First-principles data

Formula; Space group; Functional; Result; lab value
Ag2 Au3 Ge1; No. 65; r2SCAN meta-GGA; "ε1 at 633 nm -18; imaginary part of the dielectric function at 633 nm 15"; -
Al1 Hf4 Si4; No. 12; r2SCAN meta-GGA; "free-carrier plasma frequency 3.38 eV; Fermi-surface rms average of vF 4.29 ×10⁵ m/s; bulk resistivity × electron mean free path 19.7 ×10⁻¹⁶ Ω m²; lowest Drude plasma frequency 3.03 eV; maximum Drude plasma frequency 3.84 eV; best-axis ρλ 16.0 ×10⁻¹⁶ Ω m²"; -
Ni4 Tl1 Yb1; No. 216; r2SCAN meta-GGA; net spin moment 0.14 μB/atom; -
Eu1 Na4 Se6 Si2; No. 5; r2SCAN+U; ⟨μ_spin(Eu)⟩ including induced moments 6.98 μ_B; -
Pt2 Sb1; No. 12; r2SCAN meta-GGA; "interband part of Im ε(ω) at a photon energy of 0.5 eV 94; interband part of Im ε(ω) at a photon energy of 0.75 eV 60; interband part of Im ε(ω) at a photon energy of 1 eV 39; interband part of Im ε(ω) at a photon energy of 1.25 eV 31; interband part of Im ε(ω) at a photon energy of 1.5 eV 26; interband part of Im ε(ω) at a photon energy of 2 eV 21"; -
matlockite-type gadolinium oxychloride; -; r2SCAN meta-GGA; "K/G 2.05; longitudinal sound velocity 4.49 km s⁻¹; shear wave velocity 2.44 km s⁻¹; average acoustic velocity 2.72 km s⁻¹; Debye temperature 313 K; κL,min 0.78 W/(m·K)"; -
Br6 Pd1 Zn1; No. 12; r2SCAN+rVV10; "hole effective mass along the b axis 1.0 m₀; hole mass mh at 7 degrees from [10−1] 1.3 m₀; hole mass mh at 20 degrees from [101] 4.5 m₀"; -
Cr1 O4 Pd1; No. 65; r2SCAN shifted to the HSE06 gap; "calculated energy difference ΔE (absorption onset minus band gap) 0.41 eV; photon energy at which the direct absorption coefficient reaches 10 μm⁻¹ 2.43 eV; α_direct at λ = 589 nm 4.4 per μm; maximum theoretical PV efficiency for a 0.5-micrometer-thick absorber (direct absorption only) 19.5 %"; -
C12H10Li2O6; No. 15; r2SCAN+rVV10; "elastic constant C44 5.4 GPa; elastic constant C55 6.5 GPa; elastic constant C66 0.3 GPa; elastic constant C15 -21.7 GPa; elastic constant C25 1.8 GPa; elastic constant C35 -0.4 GPa"; -
K2PaNpN4; P2/m; r2SCAN meta-GGA; E_form -1.24 eV atom⁻¹; -
Cr2 Mn1 O8 Pt1; No. 65; r2SCAN+U; "ε1 at 633 nm 6.4; imaginary part of the dielectric function at 633 nm 2.1"; -
Ge2SiF8; C2/m; r2SCAN+rVV10; E_form -2.73 eV atom⁻¹; -
Ba1 Cs1 F3; No. 15; HSE06 hybrid DFT; "calculated smallest valence-to-conduction band separation at the same k-point 7.59 eV; calculated electronic band gap Eg with SOC included 7.50 eV"; -
CaIrTeO6; P-31c; r2SCAN meta-GGA; conduction-band effective mass parallel to the ab plane 7.1 m₀; -
As4 Rh6 Sc1; No. 187; r2SCAN meta-GGA; "zz component of the Sc electric-field-gradient tensor in its principal axis system -1.20 ×10²¹ V/m²; (Vxx − Vyy)/Vzz at the Sc site 0.00; absolute value of eQV_zz/h at the scandium nucleus 6.38 MHz; highest-frequency Sc NQR line 1.37 MHz"; -
InNpVCl6; P-31c; r2SCAN+U; "unsigned on-site spin magnetic moment (Np, w/ SOC) 3.57 μ_B; unsigned on-site spin magnetic moment (V, w/ SOC) 2.50 μ_B"; -
BaRhSbF; P4/nmm; r2SCAN meta-GGA; "saturation magnetization 0.040 T; spin polarization ratio at the Fermi level 10 %"; -
Ga1 Nb1; No. 63; r2SCAN meta-GGA; "partial DOS of Nb 4d states at EF per eV and Nb atom 0.43; partial DOS of Ga 4s states at EF per eV and Ga atom 0.003; partial DOS of Ga 4p states at EF per eV and Ga atom 0.034"; -
Al4 Sc1 Ta1; No. 216; r2SCAN meta-GGA; calculated energy gap 0.00 eV; -
As1 Ba1 Cr2 O10; No. 2; r2SCAN meta-GGA; "Bader partial charge averaged over Ba sites 1.74 e; Bader partial charge averaged over Cr sites 2.20 e; Bader partial charge averaged over As sites 2.82 e; Bader partial charge averaged over O sites -0.90 e"; -
CH6CaN2O10Re2; No. 2; r2SCAN+rVV10; E_form -1.45 eV atom⁻¹; -
SrRhGa6; P4/mmm; r2SCAN meta-GGA; "smallest gallium–gallium separation d_min 2.48 angstrom; minimum Rh–Ga interatomic distance 2.55 angstrom; minimum Sr–Ga interatomic distance 3.29 angstrom"; -
Br8 Na2 Sn3; No. 12; r2SCAN+rVV10; "minimum Sn–Br interatomic distance 2.86 angstrom; minimum Na–Br interatomic distance 2.88 angstrom"; -
Mn1 Zn3 Zr2; No. 166; r2SCAN meta-GGA; "free-carrier plasma frequency 2.15 eV; Fermi-surface rms average of vF 1.86 ×10⁵ m/s; bulk resistivity × electron mean free path 22.2 ×10⁻¹⁶ Ω m²; lowest Drude plasma frequency 1.91 eV; maximum Drude plasma frequency 2.25 eV; best-axis ρλ 19.3 ×10⁻¹⁶ Ω m²"; -
Dy2 Na3 Sb1 Te6; No. 12; r2SCAN+rVV10; ΔE(VB1–VB2) 0.15 eV; -
CsZnPO4; Pnma; r2SCAN meta-GGA; cell volume per atom 16.9 A^3/atom; volume 16.92 Å³/atom (diffraction)
S4 Sr1 Tl1 V1; No. 11; r2SCAN+rVV10; "effective mass of electrons along the crystallographic b axis 0.89 m₀; electron effective mass at 18° from the a axis 1.4 m₀; electron effective mass at 18° from c* 5.8 m₀"; -
Ga6 La4 O15; No. 46; r2SCAN with spin–orbit coupling; "VB spin splitting 0.00 meV; spin-orbit-induced spin splitting in the conduction band 0.00 meV"; -
La5 Sb1 Te4; No. 139; r2SCAN+rVV10; ⟨ε2^inter⟩ (800–2500 nm) 2.9; -
Cr1 F6 Np1; No. 148; HSE06 hybrid DFT; "max abs(m) in Np atomic spheres 3.44 μ_B; max abs(m) in Cr atomic spheres 2.46 μ_B"; -
Al3 Ga1 Y2; No. 25; r2SCAN meta-GGA; "optical reflectivity R at 450 nm 54 %; optical reflectivity R at 550 nm 55 %; optical reflectivity R at 633 nm 51 %; optical reflectivity R at 650 nm 51 %"; -
Co2 Cu1 F8 Sr1; No. 65; HSE06 hybrid DFT; calculated energy gap 3.40 eV; -